Calculated properties

crystal	symmetry	system	experimental value	functional	remark	result
Hg5S3SeTe	R3m	-4.5% biaxial strain in the (0001) plane	-	DFT (PBEsol)	-	out-of-plane strain normal to (0001) 4.301 %
orthorhombic Hf2ZrNbO8	Pmm2	+1% equibiaxial strain in (001)	-	DFT (PBEsol)	-	longest O–neighbour distance in the first coordination sphere 2.592 Å; out-of-plane strain normal to (001) -0.435 %
orthorhombic ditantalum pentoxide	Cmmm	-	Ta2O5 (phase not stated): band gap = 3.85 eV (crystalline)	PBE0	-	calculated E_gap 3.88 eV
monoclinic SnGe4Pb	P21	-	-	DFT (r2SCAN)	-	volume 27.5 Å³/atom
orthorhombic dicalcium ruthenate	Cmce	-	Ca2RuO4 (Pbca): volume = 12.69 Å³/atom (diffraction)	SevenNet-0 (machine-learned potential)	-	volume 12.8 Å³/atom
rock salt sodium fluoride	-	+1% equibiaxial strain in (001)	-	DFT (r2SCAN)	-	total energy per atom referenced to zero strain 0.777 meV per atom; average in-plane stress (tensile positive) 1.282 GPa
V2SSe3	P3m1	-2% biaxial strain in the (0001) plane	-	PBE+D3(BJ)	-	calculated E_gap 0.00 eV
MoWSe4	P-3m1	-	-	PBE+D3(BJ)	-	E_f -0.62 eV atom⁻¹
TaNbN	P4/nmm	-2% biaxial strain in the (110) plane	-	DFT (PBEsol)	-	volume 12.5 Å³/atom
MgLa2O4	I4/mmm	-	-	LDA (VWN)	-	CBM effective mass 0.56 m_0
rhombohedral CoAg	R-3m	[0001] axis strained uniaxially by +2.25%	-	DFT (LDA)	-	density of states N(E) averaged over approximately EF ± 0.2 eV 1.192 states/eV per atom; ⟨vF⟩ 3.120 10⁵ m/s; spin polarisation near the Fermi level -74.07 %; maximum local spin moment 1.657 Bohr magnetons; total energy per atom referenced to zero strain 4.503 meV per atom; applied uniaxial stress (σ > 0 for tension) 4.916 GPa
tetragonal ordered Rb0.5K0.5Cl	P4/mmm	[001] axis strained uniaxially by -1.6%	-	PBE+SOC	-	total energy per atom referenced to zero strain 1.069 meV per atom; applied uniaxial stress (σ > 0 for tension) -0.730 GPa
fluorite-type LaH2	Fm-3m	+0.75% uniaxial strain along [001]	unstrained LaH2 (Fm-3m): volume = 15.00 Å³/atom (diffraction)	PET-OMAD-S (machine-learned potential)	-	volume 14.6 Å³/atom
SnSi2Ge3	I-4m2	-	-	GW (G0W0 from PBEsol)	-	calculated E_gap 0.62 eV
orthorhombic BaPbTi2O6	Imm2	-	-	PBE0	-	calculated E_gap 4.49 eV
iron monoselenide	-	2D form	-	PET-OMat-S (machine-learned potential)	without LO-TO splitting	highest Γ-point phonon frequency 313 cm-1